DFT (PBE) run on Al₂O₃ (aluminum oxide) (Fdd2, #43) finished: calculated lowest direct band-gap energy E_dir = 4.333 eV; vs measured: Al2O3 (α, R-3c): band gap = 8.7 eV (single crystal)
optB88-vdW run on wurtzite aluminum antimonide (P6₃mc, #186), biaxially strained by +1.5% in the (0001) plane finished: calculated lowest direct band-gap energy E_dir = 0.844 eV; vs measured: unstrained AlSb (F-43m): smallest direct gap = 2.22 eV (300 K, optical)
HSE06 hybrid DFT run on Pb2Zn5STe6 (R3m) (remark: doubtful: the step to a band edge, which was taken from another method's bands, may not hold here) finished: calculated lowest direct band-gap energy E_dir = 0.906 eV
PBE0@PBE run on As₃N₅ (Imm2, #44), biaxially strained by +1.2% in the (100) plane finished: calculated lowest direct band-gap energy E_dir = 3.627 eV
GFN1-xTB (tight binding) run on SnSi₇C₈ (P3m1, #156) finished: calculated lowest direct band-gap energy E_dir = 2.563 eV
vdW-DF-cx run on HfCl₄ (hafnium tetrachloride) (P2/c, #13) finished: calculated lowest direct band-gap energy E_dir = 3.852 eV
DFT (PBEsol) run on potassium mercury oxide K₂HgO₂ (I4/mmm, #139), biaxially strained by -1% in the (110) plane finished: calculated lowest direct band-gap energy E_dir = 2.374 eV
DFT (PBEsol) run on MgGeZn₂O₄ (P-42m, #111), fixed MgCdZn₂O₄ cell finished: calculated lowest direct band-gap energy E_dir = 1.140 eV
vdW-DF-C09 run on In₃AlP₂As₂ (Cm, #8), biaxially strained by +2% in the (001) plane finished: calculated lowest direct band-gap energy E_dir = 0.474 eV
DFT-LDA run on FeSi-type RuGe (remark: doubtful: the gap is so narrow that the bands may be crossed or inverted) finished: calculated lowest direct band-gap energy E_dir = 0.251 eV; vs measured: band gap = 0.15 eV (B20 cubic, ceramic, electrical resistivity)
HSE06@PBE run on In2AlN3 (P-3m1), at 8 GPa finished: calculated lowest direct band-gap energy E_dir = 2.486 eV
DFT (PBE) run on O2-type LCO, biaxially strained by -1.5% in the (0001) plane finished: calculated lowest direct band-gap energy E_dir = 1.197 eV
DFT (PBEsol) run on InGaAl2O6 (R3), +1.5% uniaxial strain along [11-20] finished: calculated lowest direct band-gap energy E_dir = 3.005 eV
LDA+U run on cadmium zinc oxide CdZnO₂ (P-4m2, #115) (remark: doubtful: the gap is so narrow that the bands may be crossed or inverted) finished: calculated lowest direct band-gap energy E_dir = 0.045 eV
HSEsol run on ScSbSe₂Te, 2D sheet, under an in-plane biaxial strain of +2% finished: calculated lowest direct band-gap energy E_dir = 1.657 eV
DFT (PBE) run on ZrSi₃O₈ (R3m, #160), fixed GeSi₃O₈ cell finished: calculated lowest direct band-gap energy E_dir = 4.581 eV
HSE03 run on LuNbO4 (P21) finished: calculated lowest direct band-gap energy E_dir = 4.077 eV
PBE0 run on indium aluminum phosphide In₅AlP₆ (Cm, #8) finished: calculated lowest direct band-gap energy E_dir = 2.361 eV
HSE06@PBE run on NaSbS3 (R3c) finished: calculated lowest direct band-gap energy E_dir = 0.937 eV
PBE+D3 run on CdZnSeTe (Pmm2) finished: calculated lowest direct band-gap energy E_dir = 0.695 eV
r2SCAN meta-GGA run on wurtzite AlAs (P63mc) finished: calculated lowest direct band-gap energy E_dir = 2.184 eV; vs measured: AlAs (zincblende, F-43m): smallest direct gap = 2.95 eV (300 K)
GW (G₀W₀@PBE) run on GeSi₃ (R3m, #160), biaxially strained by -1.2% in the (0001) plane finished: calculated lowest direct band-gap energy E_dir = 1.954 eV
SCAN run on Cd₃ZnS₃Se (Pm, #6) finished: calculated lowest direct band-gap energy E_dir = 1.538 eV
r2SCAN+rVV10 run on hafnium platinum sulfide HfPtS₄ (P2/m, #10), biaxially strained by -3.6% in the (100) plane finished: calculated lowest direct band-gap energy E_dir = 1.042 eV